Computed values

Formula; Space group; Case; Theory; Remark; Result; lab value
Gd2MoRu3; P63/mmc; -; r2SCAN; -; magnetic moment 2.31 μB per atom; -
RaHfF6; R-3; -; G0W0 from r²SCAN; -; "least direct gap by G0W0 from r2SCAN 11.74 eV; excess of the least direct gap over the band gap by G0W0 from r2SCAN 0.00 eV"; -
Ca2Co4GaP3; P4mm; -; r2SCAN; -; bulk modulus 100 GPa; -
M'-lutetium tantalate; -; -; r2SCAN; -; theoretical band gap 4.59 eV; -
CrSiS3; R-3; -; PBE; -; volume 22.0 Å³ per atom; -
Dy2Mg3Ge3; P63/mmc; -; r2SCAN; 4f levels left out; theoretical band gap 0.00 eV; -
Be2ReO3(CN)3; R3; -; r2SCAN; -; theoretical least direct gap 1.41 eV; -
CoAsO4; P2/c; NM calculation; r²SCAN+U; -; formation energy -1.27 eV per atom; -
SrSO4·2H2O; C2/c; -; an optimally tuned hybrid (PBE-based, with a spin-orbit correction); -; theoretical excess of the least direct gap over the band gap, by the optimally tuned hybrid 0.03 eV; -
PtAl2Br8; C2/m; -; r²SCAN+rVV10; -; formation energy -0.95 eV per atom; -
NaMgCd3P3; P21/m; -; r2SCAN; -; formation energy -0.41 eV per atom; -
BaSr2Sb4; Cmmm; -; r2SCAN; -; "density 5.19 g/cm³; energy above competing phases 91 meV/atom; cohesive energy 3.22 eV/atom; states at Fermi level 0.38 per eV per atom"; -
GeW3O8; P3m1; -; r2SCAN; -; volume 10.5 Å³ per atom; -
Tm5Al2Ge; Fmmm; -; r2SCAN; -; formation energy -0.52 eV per atom; -
Li5In4; P-3m1; -; r2SCAN; -; "density 4.72 g/cm³; energy above competing phases -9 meV/atom; cohesive energy 2.32 eV/atom; states at Fermi level 0.15 per eV per atom"; -
BaMnF3; Pm-3m; -; r²SCAN+U; -; theoretical band gap 0.00 eV; -
Hf3MoRe5; P-3m1; -; r2SCAN; -; "density 16.73 g/cm³; energy above competing phases 31 meV/atom; cohesive energy 7.30 eV/atom; states at Fermi level 0.96 per eV per atom"; -
Mn5O8; Imm2; -; r²SCAN+U; the magnetic order is undecided; "largest atomic moment 4.01 μB; magnetisation 0.71 T; lead of parallel spins over the best other order -6.8 meV per magnetic atom"; Mn5O8 (C2/m): ordered moment = 3.8 μB (for Mn, 9 K, neutron powder diffraction)
TlAuSe3; C2/c; -; vdW-DF3-opt2; -; "density 7.88 g/cm³; states at Fermi level 0.285 per eV per atom"; -
NaCoF4; P21/c; -; r²SCAN+U; -; "density 3.66 g/cm³; energy above competing phases -31 meV/atom"; -
RaBa3Nb2O9; P3; -; PBEsol; -; formation energy -2.92 eV per atom; -
corundum-type cobalt(III) oxide; -; -; r2SCAN; -; bulk modulus 282 GPa; -
Cu2HgPdO4; C2; -; r2SCAN; -; formation energy -0.57 eV per atom; -
Li6CuN3; P2/c; -; r2SCAN; -; formation energy -0.16 eV per atom; -
cadmium cyanamide; R-3m; -; PBEsol, harmonic; -; "lowest optical phonon at Γ (negative if imaginary) by PBEsol 189 cm⁻¹; highest phonon at Γ without the LO shift by PBEsol 2016 cm⁻¹; lowest phonon among the waves that double the cell (negative if imaginary) by PBEsol 37 cm⁻¹; most imaginary phonon (negative, or 0 if there is none) by PBEsol 0 cm⁻¹; top of the phonon spectrum by PBEsol 2190 cm⁻¹; mean phonon frequency by PBEsol 509 cm⁻¹"; -
NbV2Co3Sb3; Imm2; -; PBE; -; formation energy -0.21 eV per atom; -
CsCrICl2; P42/mcm; -; r²SCAN+U; -; theoretical band gap 1.06 eV; -
CdInI3; Cmcm; -; r2SCAN; -; "density 5.40 g/cm³; energy above competing phases 22 meV/atom; cohesive energy 2.08 eV/atom"; -
La2Ce5O10Te2; I4/mmm; -; PBE; -; volume 18.0 Å³ per atom; -
Zr3Nb2Zn3; P63/mcm; -; PBE; -; theoretical band gap 0.00 eV; -
Pb5Mn2O9; Cm; -; r²SCAN+U; -; "density 8.48 g/cm³; energy above competing phases 156 meV/atom"; -
EuZrN2; Fd-3m; -; r2SCAN; -; "shear modulus 128 GPa; Young's modulus 311 GPa"; -